Calculated properties

Calculations on Si2GeSn (P-4m2) (-3% uniaxial strain along [001], other dimensions held) with r2SCAN (remark: without LO-TO splitting) yield a maximum zone-center phonon frequency (no LO-TO splitting) of 391 cm-1.
With PET-OMAD-S (machine-learned potential), we obtain for W6ZnSiTe6 (P-6, hexagonal) (remark: without LO-TO splitting) a maximum zone-center phonon frequency (no LO-TO splitting) of 209 cm-1.
Calculations on In3GaAs2Sb2 (P-4m2, tetragonal) with MACE-MPA-0+D3(BJ) (machine-learned potential) (remark: without LO-TO splitting) yield a maximum zone-center phonon frequency (no LO-TO splitting) of 215 cm-1.
Calculations on lutetium scandium fluoride (LuScF6) (P-3m1, trigonal) with SevenNet-l3i5+D3(BJ) (machine-learned potential) (remark: without LO-TO splitting) yield a maximum zone-center phonon frequency (no LO-TO splitting) of 598 cm-1.
With PET-OMat-S+D3(BJ) (machine-learned potential), we obtain for PbGeP2 (P3m1) (remark: without LO-TO splitting) a maximum zone-center phonon frequency (no LO-TO splitting) of 403 cm-1.
With PET-MAD-S 1.6 (machine-learned potential), we obtain for tungsten niobium silicide (WNbSi4) (C2/m, monoclinic) (remark: without LO-TO splitting) a maximum zone-center phonon frequency (no LO-TO splitting) of 389 cm-1.
Calculations on InGaB2N4 (P-42m, tetragonal) with PBE (remark: without LO-TO splitting) yield a maximum zone-center phonon frequency (no LO-TO splitting) of 883 cm-1.
With PBEsol, we obtain for the Sn-In compound SnIn (C2/m, monoclinic) (remark: without LO-TO splitting) a maximum zone-center phonon frequency (no LO-TO splitting) of 116 cm-1.
With PBEsol, we obtain for a 2D form of cadmium selenide (CdSe) (remark: without LO-TO splitting) a maximum zone-center phonon frequency (no LO-TO splitting) of 160 cm-1.
When InSb (F-43m) is measured, the highest zone-centre phonon is 179.6 cm⁻¹ (zincblende, 300 K, polarized micro-Raman). With RPBE, we obtain for zinc-blende InSb (F-43m, cubic) (remark: without LO-TO splitting) a maximum zone-center phonon frequency (no LO-TO splitting) of 158 cm-1.
Calculations on CaCNSb (R3m, rhombohedral) (at 1.5 GPa) with PBEsol (remark: without LO-TO splitting) yield a maximum zone-center phonon frequency (no LO-TO splitting) of 1731 cm-1.
With SevenNet-l3i5 (machine-learned potential), we obtain for the Ag-Au compound Ag3Au5 (I4/mmm, tetragonal) (remark: without LO-TO splitting) a maximum zone-center phonon frequency (no LO-TO splitting) of 146 cm-1.
Calculations on the Ag-Cu-Al compound AgCu2Al2 (R3m, rhombohedral) with EAM (force field) (remark: without LO-TO splitting) yield a maximum zone-center phonon frequency (no LO-TO splitting) of 275 cm-1.
Calculations on the In-Sn compound In2Sn (Fm-3m, cubic) with optB86b-vdW (remark: without LO-TO splitting) yield a maximum zone-center phonon frequency (no LO-TO splitting) of 103 cm-1.
With PET-OMat-S (machine-learned potential), we obtain for RuAl2 (I4/mmm) (at 15 GPa) (remark: without LO-TO splitting) a maximum zone-center phonon frequency (no LO-TO splitting) of 479 cm-1.
Calculations on InAl2BP4 (P3m1, trigonal) with PBEsol (remark: without LO-TO splitting) yield a maximum zone-center phonon frequency (no LO-TO splitting) of 676 cm-1.